DFT results

Q: What does r²SCAN give for monoclinic AuBaSbSe3 (No. 11)?
A: The unit-cell parameter a is 8.550 angstrom, the lattice constant b is 4.104 angstrom and the c-axis lattice parameter is 10.15 angstrom.

Task: estimate the r²SCAN result for monoclinic InZr3C (No. 12).
Answer: unit-cell parameter a 10.80 angstrom, lattice constant b 4.734 angstrom and c-axis lattice parameter 8.243 angstrom

Q: What does PBEsol give for a (001) film of Cr2ZrS4 (about 11 Å thick (on the ordered crystal's own axes))?
A: The unit-cell parameter a is 3.427 angstrom, the lattice constant b is 13.09 angstrom, the ⟨dNN⟩ is 2.384 angstrom and the out-of-plane distance between the outermost atoms is 8.692 angstrom.

Task: estimate the r²SCAN result for Cd substituting for Cu (site 2 of 2) in Tl3Cu3Ta2S8 (P1) (1 in 6).
Answer: unit-cell parameter a 5.648 angstrom, lattice constant b 7.443 angstrom, c-axis lattice parameter 10.23 angstrom, avg. dopant–NN distance (4 neighbors) 2.687 angstrom and per-atom volume change ΔV/V0 2.565 %

Task: estimate the HSE06 result for KPtO6I (P312).
Answer: unit-cell parameter a 5.160 angstrom and c-axis lattice parameter 6.071 angstrom

Q: What does r²SCAN give for a Se atom occupying a Te lattice site (site 1 of 3) in tetragonal ordered Mg0.2Zn0.8Te (No. 119) (1 in 25)?
A: The unit-cell parameter a is 4.349 angstrom, the c-axis lattice parameter is 30.99 angstrom, the avg. dopant–NN distance (4 neighbors) is 2.507 angstrom and the per-atom volume change ΔV/V0 is -0.866 %.

Q: What does r²SCAN give for a Pb atom occupying an Al lattice site in trigonal Al3AuCa3Ge2 (No. 157) (1 in 9)?
A: The unit-cell parameter a is 7.053 angstrom, the c-axis lattice parameter is 4.410 angstrom, the avg. dopant–NN distance (12 neighbors) is 3.164 angstrom and the per-atom volume change ΔV/V0 is 3.176 %.

Task: estimate the r²SCAN result for a Mo atom occupying a Mn lattice site in cubic Co2MnTa (No. 225) (1 in 8).
Answer: unit-cell parameter a 5.968 angstrom, avg. dopant–NN distance (8 neighbors) 2.594 angstrom and per-atom volume change ΔV/V0 0.966 %

Task: estimate the r²SCAN result for a Sc atom occupying a Zr lattice site (site 1 of 2) in orthorhombic ordered Zr0.75Ti0.25O2 (No. 65) (1 in 6).
Answer: unit-cell parameter a 6.772 angstrom, lattice constant b 6.805 angstrom, c-axis lattice parameter 6.354 angstrom, avg. dopant–NN distance (6 neighbors) 2.107 angstrom and per-atom volume change ΔV/V0 -0.197 %

Task: estimate the r²SCAN result for a Pd atom occupying a Ti lattice site in orthorhombic TiNb2HfO8 (No. 35) (1 in 4).
Answer: unit-cell parameter a 6.752 angstrom, lattice constant b 6.796 angstrom, c-axis lattice parameter 6.222 angstrom, avg. dopant–NN distance (6 neighbors) 2.324 angstrom and per-atom volume change ΔV/V0 1.106 %

Q: What does r2SCAN+D3(BJ) give for a Nb atom occupying a Zr lattice site (site 1 of 2) in trigonal ZrHfSe2Te2 (No. 156) (1 in 6)?
A: The unit-cell parameter a is 3.839 angstrom, the c-axis lattice parameter is 26.02 angstrom, the avg. dopant–NN distance (6 neighbors) is 2.736 angstrom and the per-atom volume change ΔV/V0 is -1.502 %.

Task: estimate the r²SCAN result for an As atom occupying a S lattice site (site 3 of 3) in monoclinic ordered PbS0.5Se0.5 (No. 8) (16.7% As) (remark: doubtful: the k-mesh, or the interpolation on it, may be too coarse).
Answer: unit-cell parameter a 14.26 angstrom, lattice constant b 4.278 angstrom and c-axis lattice parameter 12.13 angstrom

Q: What does r²SCAN give for tetragonal AgCaF4 (No. 88)?
A: The unit-cell parameter a is 5.736 angstrom, the c-axis lattice parameter is 9.991 angstrom, the ρ is 4.524 g/cc, the ⟨dNN⟩ is 2.135 angstrom and the shortest interatomic distance is 2.102 angstrom.

Task: estimate the r²SCAN result for a P atom occupying a S lattice site (3-fold site) in rhombohedral Ti4MgS8 (No. 166) (1 in 32).
Answer: unit-cell parameter a 6.853 angstrom, c-axis lattice parameter 18.46 angstrom, avg. dopant–NN distance (3 neighbors) 2.402 angstrom and per-atom volume change ΔV/V0 0.092 %

Task: estimate the r²SCAN result for a Se atom occupying a Br lattice site in trigonal Ac2PH2Br (No. 164) (1 in 4).
Answer: unit-cell parameter a 4.307 angstrom, c-axis lattice parameter 8.297 angstrom, avg. dopant–NN distance (12 neighbors) 3.298 angstrom and per-atom volume change ΔV/V0 -1.450 %

Task: estimate the PBEsol result for NaCl-type uranium arsenide.
Answer: unit-cell parameter a 5.681 angstrom, ρ 11.34 g/cc, ⟨dNN⟩ 2.840 angstrom and mean nearest-neighbour (NN) distance of uranium for a coordination number of 6 2.840 angstrom
Experimentally, it has a = 5.789 Å (NaCl type, X-ray diffraction) and a density of 10.77 g/cm³ (face-centred cubic).

Task: estimate the r²SCAN result for double perovskite CoCa2TeO6.
Answer: unit-cell parameter a 5.433 angstrom, lattice constant b 5.601 angstrom and c-axis lattice parameter 9.405 angstrom
When it is measured, a = 5.457 Å (295 K, X-ray and neutron powder diffraction, on the paper's own axes).

Q: What does r²SCAN give for TiPd3Zn4 (P4/mmm)?
A: The unit-cell parameter a is 3.061 angstrom, the c-axis lattice parameter is 12.25 angstrom, the ρ is 9.098 g/cc, the ⟨dNN⟩ is 2.634 angstrom and the mean nearest-neighbour (NN) distance of titanium for a coordination number of 14 is 2.885 angstrom.

Q: What does HSE06 give for Mo substituting for Al in MgAl2O4 spinel (Fd-3m) (1 in 16)?
A: The unit-cell parameter a is 8.122 angstrom, the avg. dopant–NN distance (6 neighbors) is 2.089 angstrom and the per-atom volume change ΔV/V0 is 1.691 %.

Q: What does r²SCAN give for rock-salt InP (Fm-3m)?
A: The unit-cell parameter a is 5.492 angstrom.

Q: What does r²SCAN give for LaZr2Ga2 (I4/mmm)?
A: The unit-cell parameter a is 4.355 angstrom, the c-axis lattice parameter is 12.53 angstrom, the ρ is 6.438 g/cc, the ⟨dNN⟩ is 2.830 angstrom and the shortest interatomic distance is 2.546 angstrom.

Task: estimate the r²SCAN result for a Be atom occupying a Co lattice site in C15 Co2Nb (No. 227) (1 in 16).
Answer: unit-cell parameter a 6.660 angstrom, avg. dopant–NN distance (6 neighbors) 2.304 angstrom and per-atom volume change ΔV/V0 -0.649 %

Task: estimate the r²SCAN result for tetragonal CoIrW2 (No. 123).
Answer: unit-cell parameter a 3.811 angstrom and c-axis lattice parameter 3.839 angstrom

Task: estimate the HSE06 result for N substituting for O in SrRuTeO6 (P312) (1 in 18).
Answer: unit-cell parameter a 5.210 angstrom, c-axis lattice parameter 5.396 angstrom, avg. dopant–NN distance (2 neighbors) 1.912 angstrom and per-atom volume change ΔV/V0 0.492 %

Task: estimate the r2SCAN+D3(BJ) result for monoclinic NbAuS3 (No. 11).
Answer: unit-cell parameter a 7.464 angstrom, lattice constant b 3.286 angstrom, c-axis lattice parameter 9.052 angstrom, ρ 6.077 g/cc, ⟨dNN⟩ 2.363 angstrom and conventional unit-cell parameter β 108.2 deg

Task: estimate the r²SCAN result for a S atom occupying a P lattice site (site 3 of 3) in monoclinic In7NP6 (No. 8) (1 in 12).
Answer: unit-cell parameter a 7.084 angstrom, lattice constant b 28.64 angstrom, c-axis lattice parameter 4.104 angstrom, avg. dopant–NN distance (4 neighbors) 2.656 angstrom and per-atom volume change ΔV/V0 0.815 %

Q: What does r²SCAN give for a Zn atom occupying a Cd lattice site in orthorhombic Bi2CdCa2 (No. 36) (1 in 6)?
A: The unit-cell parameter a is 4.710 angstrom, the lattice constant b is 17.70 angstrom, the c-axis lattice parameter is 7.503 angstrom, the avg. dopant–NN distance (4 neighbors) is 2.848 angstrom and the per-atom volume change ΔV/V0 is -0.796 %.

Q: What does r²SCAN give for a Zn atom occupying a Mg lattice site in rhombohedral SnSc2MgO6 (No. 146) (1 in 4)?
A: The unit-cell parameter a is 5.297 angstrom, the c-axis lattice parameter is 14.22 angstrom, the avg. dopant–NN distance (6 neighbors) is 2.161 angstrom and the per-atom volume change ΔV/V0 is 0.219 %.

Task: estimate the r²SCAN result for tetragonal Zn5AgAu8 (No. 82).
Answer: unit-cell parameter a 7.777 angstrom and c-axis lattice parameter 7.948 angstrom

Q: What does r²SCAN give for a Re atom occupying a Ta lattice site in A15 AuTa3 (1 in 24)?
A: The unit-cell parameter a is 5.199 angstrom, the avg. dopant–NN distance (14 neighbors) is 2.998 angstrom and the per-atom volume change ΔV/V0 is -0.653 %.

Task: estimate the r²SCAN result for a vanadium atom occupying a Sn lattice site in A15 SnTa3 (1 in 8).
Answer: unit-cell parameter a 5.278 angstrom, avg. dopant–NN distance (12 neighbors) 2.877 angstrom and per-atom volume change ΔV/V0 -0.899 %

Q: What does PBEsol give for trigonal PdLuAs (No. 157)?
A: The unit-cell parameter a is 6.907 angstrom and the c-axis lattice parameter is 3.887 angstrom.